compound, symmetry, case, functional, remark, result, experiment
Mo4AlSe8, "F-43m, no. 216", F-43m starting geometry, SCAN, -, maximum local spin moment 0.238 μ_B, -
Cr3Fe2PdO8, "C2/m, no. 12", -, PBE+U, -, maximum local spin moment 3.720 μ_B, -
manganese dichloride, "C2/m, no. 12", (001) plane strained biaxially by -1%, DFT-HSE06, -, maximum local spin moment 4.471 μ_B, -
SrMn3O7, "Pmmn, no. 59", -, PBE+U, -, maximum local spin moment 3.020 μ_B, -
vanadium disulfide, -, "2D slab, biaxial in-plane strain ε = +3%", DFT-r2SCAN, -, "maximum local spin moment 0.983 μ_B; strain energy per atom 22.15 meV per atom; average in-plane stress σ2D (+ tensile, − compressive) 3.808 N/m", -
Nd2PtO4, "Fmmm, no. 69", -, DFT-r2SCAN, "doubtful: differences from other cells or methods may come from unequal k-meshes, smearings or other settings", maximum local spin moment 2.884 μ_B, -
HfTaNbVO8, "Cmm2, no. 35", -, DFT-PBE, -, maximum local spin moment 2.226 μ_B, -
MnZnS2, "P-3m1, no. 164", keeping the MnZnSe2 lattice, DFT-PBEsol, -, maximum local spin moment 4.224 μ_B, -
goethite (HFeO2), Pnma, "+1.5% biaxial strain in the (001) plane, other dimensions held", DFT-PBE, not the ground state, maximum local spin moment 3.871 μ_B; mean in-plane stress σ∥ (positive = tensile) 0.997 GPa, "unstrained HFeO2 (α (goethite), Pnma): ordered moment 4 μB (for Fe)"
Li2CoCl4, Cmmm, +1.5% uniaxial strain along [010], DFT-PBE, -, maximum local spin moment 2.447 μ_B, "unstrained Li2CoCl4 (Cmmm): ordered moment 2.1 μB (for Co, 1.5 K, zero-field neutron powder diffraction)"
Mn2BiCl, "P-6m2, no. 187", -, RPBE, -, maximum local spin moment 4.284 μ_B, -
V10Ga3Sn3, "P-62m, no. 189", -, DFT-PBE, -, maximum local spin moment 0.010 μ_B, -